DFT results

DFT-r2SCAN gives Pt5Si3 (Pbam) a ρ of 14.54 g/cm^3, a mean nearest-neighbour distance of 2.381 Å, a unit-cell edge length a of 6.135 Å, a cell length b of 11.51 Å, a c of 3.428 Å and a ⟨d⟩ from the Si site to its 12 NNs of 2.895 Å.
DFT-HSE06 predicts that PtSn₄ (#68) (+1.5% [010]/[001] shear strain) has a calculated electronic band gap of 0.0 eV. When unstrained PtSn4 (orthorhombic PtSn4 type, Ccce) is measured, the band gap is 0 eV (metallic, no gap).
MACE-MPA-0 (machine-learned potential) gives Li₂RhGa (#216) (+1.2% (001) biaxial strain) (remark: without LO-TO splitting) a highest optical phonon frequency at Γ of 413 1/cm.
DFT-r2SCAN gives Co₂NiAl₂ (#160) an average volume per atom of 12 Å^3/atom.
MACE-MPA-0 (machine-learned potential) gives Hf₂Ge (#140) (+1% uniaxial strain parallel to [001]) an average volume per atom of 19 Å^3/atom.
DFT-r2SCAN gives Al₄Co₅ (#139) (constrained to the Fe₄Co₅ lattice) a mean nearest-neighbour distance of 2.392 Å and a ⟨d⟩ from the Al site to its 8 NNs of 2.484 Å.
SevenNet-0 (machine-learned potential) predicts that Mn₂CrTiS₆ (#146) (remark: not the ground state) has a minimum optical phonon frequency ω_min at the Γ point (imaginary modes negative) of 51.07 1/cm.
MACE-MPA-0 (machine-learned potential) gives Mg2CdCo4O7 (R3m) a K0 of 130 GPa.
WC predicts that TiNiCo2 (P4/mmm) (at 5 GPa) has a DOS near EF (about ±0.2 eV) of 1.057 states/eV per atom, an average electron speed at the Fermi level of 2.309 10⁵ m/s, a spin polarisation in the vicinity of the Fermi level of -25.89 % and a largest atomic spin magnetic moment of 0.736 Bohr magnetons.
DFT-HSE06 predicts that CuMoSe₄ (#2) has a formation energy per atom of -0.2 eV per atom.
DFT-HSE06 gives Sr₂PtNi₃ (#166) (remark: without LO-TO splitting) a highest optical phonon frequency at Γ of 188 1/cm.
DFT-PBEsol predicts that Zr₂ZnN (#63) has a DOS near EF (about ±0.2 eV) of 0.494 states/eV per atom, a Voigt–Reuss–Hill shear modulus of 86.53 GPa, a Hill-averaged Young's modulus of 218.3 GPa, a polycrystalline Poisson's ratio ν (Hill average) of 0.262, a polycrystalline longitudinal elastic wave velocity vl of 6.124 km/s and a polycrystalline transverse sound velocity of 3.480 km/s.
DFT-r2SCAN predicts that silver metasilicate (Ag₂SiO₃) (#19) (-0.75% (001) biaxial strain) has an average volume per atom of 13 Å^3/atom. Measurements on unstrained Ag2SiO3 (P212121) find a volume of 13.35 Å³/atom (diffraction).
PET-MAD-S 1.6 (machine-learned potential) predicts that cubic pyrochlore calcium pyrotantalate (-0.8% uniaxial strain parallel to [111]) has an average volume per atom of 13 Å^3/atom. Measurements on unstrained Ca2Ta2O7 (Fd-3m) find a volume of 12.67 Å³/atom (diffraction).
DFT-HSE06 gives Sr₄SeTe₃ (#65) (-2.4% uniaxial strain parallel to [100]) an average volume per atom of 35 Å^3/atom.
PET-OMat-S (machine-learned potential) gives PtPdGe2 (Pmn21) (-0.75% biaxial strain in the (001) plane) a strain energy per atom of 1.136 meV/atom and an average in-plane normal stress (+ tensile, − compressive) of -1.475 GPa.